At the GW (G0W0@PBE) level, HfTi₃O₈ [Pm] (biaxially strained by +2% in the (001) plane) shows a calculated energy band gap of 4.74 eV.
At the PBE0@PBE level, MgCdTe₂ [P4̄m2] (uniaxial strain ε = +1.2% along [001]) shows a calculated energy band gap of 2.92 eV.
At the PBE level, half-Heusler ScPdSb (biaxially strained by +2.25% in the (110) plane) (remark: doubtful: the gap is so narrow that the bands may be crossed or inverted) shows a calculated energy band gap of 0.09 eV. As measured, unstrained ScPdSb (F-43m) has a band gap of 0.23 eV.
At the PBE level, Ti₃S₅Se [P3m1] shows a calculated energy band gap of 0.00 eV.
According to HSE06@PBE, K₂TaNbO₆ [Pm] has a calculated energy band gap of 3.82 eV. Measurements on KTa0.5Nb0.5O3 (alloy) find a band gap of 3.6 eV.
At the PBEsol level, Ga₂AlBP₄ [P3m1] shows a calculated energy band gap of 0.64 eV.
At the GW (G0W0@PBEsol) level, BaS (barium sulfide) [P6₃/mmc] (uniaxial strain ε = +0.8% along [11̄00]) shows a calculated energy band gap of 3.67 eV. Experimentally, unstrained BaS (Fm-3m) has a band gap of 3.78 eV.
According to HSE06, In₄NP₃ [R3m] (uniaxial strain ε = -1% along [11̄00]) (remark: doubtful: the step to a band edge, which was taken from another method's bands, may not hold here) has a calculated energy band gap of 0.00 eV.